## BaAuSn3 (I4mm)
r2SCAN results
average volume per atom: 28.6 Å^3/atom
expt.: volume 27.75 Å³/atom (293 K, diffraction)

## Ti4Fe2As3 (Amm2)
r2SCAN results
average volume per atom: 14.6 Å^3/atom

## Cd2SnGeAs4 (I-4)
PET-OMAD-S (machine-learned potential) results
average volume per atom: 26.5 Å^3/atom

## tetragonal ZrS (P4/nmm, No. 129)
r2SCAN results
average volume per atom: 18.0 Å^3/atom
expt.: volume 19.88 Å³/atom (diffraction)

## Ta5Co (Cmmm)
PBEsol results
average volume per atom: 16.4 Å^3/atom

## monoclinic Ti2Pt6Cu3Ag (Cm, No. 8)
HSE06 results
average volume per atom: 14.4 Å^3/atom

## rhombohedral IrPt2Sn4 (R-3m, No. 166)
PBEsol results
average volume per atom: 20.8 Å^3/atom

## rhombohedral RbTbS2 (R-3m, No. 166)
r2SCAN results
average volume per atom: 27.7 Å^3/atom
expt.: volume 27.48 Å³/atom (293 K, diffraction)

## rhombohedral Pt2Au3 (R-3m, No. 166)
PET-OMAD-S (machine-learned potential) results
average volume per atom: 16.1 Å^3/atom

## tetragonal LaPd4Sn2 (I4/mcm, No. 140)
r2SCAN+D3(BJ)-ATM results
average volume per atom: 19.8 Å^3/atom

## orthorhombic Zr2Ru3NiSi2Ge (Amm2, No. 38)
PBEsol results
average volume per atom: 14.9 Å^3/atom

## zircon-type YbVO4
PET-OMat-S (machine-learned potential) results
average volume per atom: 13.2 Å^3/atom
expt.: volume 12.87 Å³/atom (diffraction)

## orthorhombic ordered MnGaAl0.75In0.25 (Imm2, No. 44)
r2SCAN results
remark: doubtful
average volume per atom: 17.0 Å^3/atom

## orthorhombic Co4Ni (Immm, No. 71)
PBEsol results
average volume per atom: 10.4 Å^3/atom

## cubic Sn (Pa-3, No. 205)
PET-OMat-S (machine-learned potential) results
average volume per atom: 28.4 Å^3/atom
expt.: Sn (I41/amd): volume 27.05 Å³/atom (diffraction)

## orthorhombic TaNb2Mo3 (Cmmm, No. 65)
PBEsol results
average volume per atom: 16.3 Å^3/atom

## orthorhombic MgZn2S3 (Imm2, No. 44)
SevenNet-l3i5 (machine-learned potential) results
average volume per atom: 21.2 Å^3/atom

## tetragonal ordered TiTa0.5Nb0.5RuAl5 (I4/mmm, No. 139)
r2SCAN results
average volume per atom: 15.3 Å^3/atom

## Ta2Nb2N5 (Cm)
r2SCAN results
average volume per atom: 11.3 Å^3/atom

## IrRhAl6 (C2/m)
SOGGA11 results
average volume per atom: 15.6 Å^3/atom

## orthorhombic AgCdHgAlS4 (Ama2, No. 40)
r2SCAN results
average volume per atom: 23.6 Å^3/atom

## tetragonal CsAlTe2 (I4/mcm, No. 140)
r2SCAN results
average volume per atom: 38.0 Å^3/atom

## orthorhombic Fe6Pt5Ni (Immm, No. 71)
PBEsol results
average volume per atom: 13.0 Å^3/atom

## Be2Cd3SSe4 (Imm2)
PBEsol results
average volume per atom: 22.5 Å^3/atom